Simulation summary

| crystal | space group | case | expt. | method | result |
|---|---|---|---|---|---|
| Pb2TiSnO6 | P4mm | - | - | rVV10 | volume 14.5 Å³ per atom |
| cuprous aluminum tetrachloride (CuAlCl4) | P2/m, no. 10 | -1.2% axial strain in the [100] direction | unstrained CuAlCl4 (Pna21): volume = 25.06 Å³/atom (293 K, diffraction) | PBE+D3(BJ) | volume 20.5 Å³ per atom |
| CaGa6 | Pm-3m | - | - | WC | calculated band gap 0.00 eV |
| ordered Ga0.5Al0.5N | R-3m, no. 166 | - | - | SCAN | volume 8.8 Å³ per atom |